DFT results

Calculations on YRh6As4 [P-6m2] with r2SCAN yield a density of 9.77 g/cm³, an energy above competing phases of 6 meV/atom, a cohesive energy of 5.14 eV/atom and a states at Fermi level of 0.49 per eV per atom.
Calculations on Bi2KO6Sr [I-42m, tetragonal] with r2SCAN yield a formation energy of -1.64 eV/atom.
Calculations on GeNi2Pt [I4/mcm, tetragonal] with r2SCAN yield a net magnetic moment of 0.00 μB/atom.
With r2SCAN, we obtain for LiSiZn [F-43m, cubic] a net magnetic moment of 0.00 μB/atom.
Calculations on La2MgO4 [P42/ncm, tetragonal] with HSE06 yield a theoretical least direct gap of 4.63 eV.
With r2SCAN, we obtain for γ-silicon nitride [Fd-3m, cubic] a formation energy of -1.12 eV/atom. Experimentally, it has a formation enthalpy of -776 kJ/mol (powder, oxide melt drop solution calorimetry).
Calculations on Bi2CdS4 [C2/m] with r2SCAN+D4 yield a net magnetic moment of 0.00 μB/atom.
With r2SCAN, we obtain for Ga (gallium) [Fm-3m, cubic] a formation energy of 0.14 eV/atom.
With an optimally tuned hybrid with spin-orbit coupling, we obtain for Cl3CsHg [P3221, trigonal] a theoretical band gap of 3.61 eV.
Calculations on Ag3AuS2 [I4132, cubic] with DD-r2SCANH with spin-orbit coupling yield a theoretical band gap of 1.15 eV.
Calculations on MnCoAs2 [P-3m1] with r2SCAN yield a formation energy of -0.34 eV/atom.
Calculations on B2LiTc2 [P4/mbm, tetragonal] with r2SCAN yield a density of 7.67 g/cm³, an energy above competing phases of -76 meV/atom, a cohesive energy of 5.70 eV/atom and a states at Fermi level of 0.42 per eV per atom.
Calculations on GaIr2Lu2 [Immm, orthorhombic] with r2SCAN+rVV10 yield a formation energy of -0.97 eV/atom.
Calculations on Cl4InLi [P2/c, monoclinic] with r2SCAN+rVV10 yield a volume of 22.2 Å³/atom.
With r2SCAN, we obtain for Ge2SiO4(BO3) [P1] an electronic permittivity by r2SCAN of 2.61.
Calculations on K2Se4SnZn [I-4, tetragonal] with r2SCAN+rVV10 yield a density of 4.04 g/cm³ and a cohesive energy of 3.21 eV/atom.